Calculated properties

Ca4Bi6O13 (Pm), Na substituting for Ca, 1 in 8 by r2SCAN -> net spin moment of the cell 1 μB, largest spin moment on one atom 0.223 μB
Hf5NbRu4(101) slab (No. 123), 12.6 Å thick by HSE06 -> density of states within about 0.2 eV of the Fermi level 0.334 states/eV per atom
L11-ordered AuCu(10-10) slab, 12.2 Å thick by MACE-MPA-0 (machine-learned potential) -> surface energy 0.88 J/m2
Hf4O, (010) slab, thickness ~14 Å, Sn replacing the outermost Hf atoms by PBEsol -> calculated band gap 0.00 eV
Fe3CoPt4(110) slab (No. 123), 5.7 Å thick by HSE06 (remark: doubtful: the cells may be in different spin or electronic states, so their differences needn't come from the stated change) -> density of states within about 0.2 eV of the Fermi level 0.332 states/eV per atom, spin polarisation near the Fermi level -28.30 %, largest spin moment on one atom 3.699 μB
Hf2Zr3CrN6 (No. 164) by PBEsol -> density of states within about 0.4 eV of the Fermi level 0.292 states/eV per atom, spin polarisation near the Fermi level -16.23 %, largest spin moment on one atom 1.752 μB
Y4Ag2ZnAl (No. 166) by rev-vdW-DF2 -> calculated band gap 0.00 eV
M-type LuTaO4 by PBE0 -> calculated widest gap near the Fermi level 6.513 eV, calculated gap between filled and empty levels 6.513 eV
YLu2Sc3Pd6 (No. 71) by optPBE-vdW -> formation energy -0.91 eV/atom
WCr3 (Fm-3m), neutral O interstitial, 32-atom cell, W-rich by PBEsol -> formation energy -0.74 eV
Cd2Zn2S3Se (Fmm2), As substituting for S (site 2 of 2), 1 in 12 by r2SCAN -> calculated widest gap near the Fermi level 0.599 eV, calculated gap between filled and empty levels 0.363 eV
wolframite-type MgMoO4(010) slab, 5.7 Å thick by HISS -> calculated smallest direct gap 5.522 eV [measured: bulk MgMoO4 (C2/m): band gap 4.97 eV (single crystal, optical absorption edge)]
RhPt3 (P4/mmm) by r2SCAN -> formation energy -0.01 eV/atom
ordered PbSe0.5Te0.5(100) slab (No. 141), 9.4 Å thick by HISS -> calculated band gap 1.15 eV [measured: bulk PbSe0.5Te0.5 (alloy, Fm-3m): band gap 0.3 eV (300 K, optical gap)]
Sn5HgSe6 (No. 12) by PET-MAD-S 1.6 (machine-learned potential) -> formation energy -0.37 eV/atom
LaY3Au2 (P4/mmm) by PBEsol -> lattice constant a 3.563 Å, lattice constant c 12.25 Å, density 8.539 g/cm³, mean distance to the nearest neighbour 3.132 Å, mean distance from Au to its 8 nearest neighbours 3.066 Å
FePt6Cu (No. 123), zinc replacing iron (ZnFe), site fraction 1/4 by r2SCAN -> density of states within about 0.4 eV of the Fermi level 0.774 states/eV per atom, spin polarisation near the Fermi level -4.81 %, net spin moment of the cell 13.96 μB, largest spin moment on one atom 3.566 μB
ordered Cd0.25Zn0.75S0.75Te0.25 (No. 8) by PBEsol -> shear modulus (Hill average) 24.29 GPa, Young's modulus (Hill average) 64.36 GPa, Poisson's ratio (Hill average) 0.325, longitudinal speed of sound in a polycrystal 4.370 km/s, transverse speed of sound in a polycrystal 2.225 km/s
Sr2GaSbP (P21/m), (100) surface, 20.9 Å film by r2SCAN+SOC -> density of states within about 0.2 eV of the Fermi level 0.393 states/eV per atom
LaRhSb2, (100) slab, roughly 13 angstroms thick, using the ordered phase's crystallographic axes, outermost lanthanum atoms replaced by cerium by PBEsol -> calculated band gap 0.00 eV
Rh2Ni (Pmmn) by PBEsol -> formation energy 0.05 eV/atom
Al2Mo4W (R3m) by EAM (force field) -> shear modulus (Hill average) 76.82 GPa, Young's modulus (Hill average) 202.1 GPa, highest zone-centre vibration of the computed cell 279.9 cm⁻¹, energy of mixing from Al2W5 and Al2Mo5 in the R-3m structure -16.81 meV/atom, Poisson's ratio (Hill average) 0.315, longitudinal speed of sound in a polycrystal 5.599 km/s
beta-TaNO(100) slab (No. 14), 9.8 Å thick by HSE06 -> electron affinity 4.89 eV
VCr2Mn (No. 139), nickel replacing manganese (Ni_Mn), site fraction 1/8 by r2SCAN (remark: doubtful: the cells may be in different spin or electronic states, so their differences needn't come from the stated change) -> density of states within about 0.4 eV of the Fermi level 0.385 states/eV per atom, spin polarisation near the Fermi level 13.41 %, net spin moment of the cell 0.715 μB, largest spin moment on one atom 3.062 μB
Ti2Pd2Sn (No. 166) by HSE06 -> magnetic moment 0.45 μB/atom
KRb2TiCl6 (No. 148) by r2SCAN+D3(BJ)-ATM (remark: doubtful: it includes the strain energy of another functional's geometry) -> formation energy -2.20 eV/atom
Mg2YAg(110) slab (No. 216), 5.0 Å thick by r2SCAN -> mean distance to the nearest neighbour 2.905 Å, distance between the film's outermost nuclei 3.349 Å, shortest distance between two atoms 2.842 Å
Zr2Ni2P3 (P-1), Pd substituting for Ni (site 1 of 2), 1 in 8 by HSE12s -> density of states within about 0.4 eV of the Fermi level 0.295 states/eV per atom
Ti3Mo2Pt(110) slab (No. 123), 4.4 Å thick by EAM (force field) -> surface energy 1.70 J/m2
Sc5GaTe4 (No. 87) by HSE06 -> density of states within about 0.2 eV of the Fermi level 0.386 states/eV per atom
Y8CSe3S4 (No. 166), neutral native yttrium interstitial (Y_i), supercell of 32 atoms by rSCAN -> density of states within about 0.4 eV of the Fermi level 0.391 states/eV per atom
ordered In0.5Ga0.25Al0.25Sb (No. 38), magnesium replacing indium (MgIn), site fraction 1/8 by LDA -> calculated gap between filled and empty levels 0.000 eV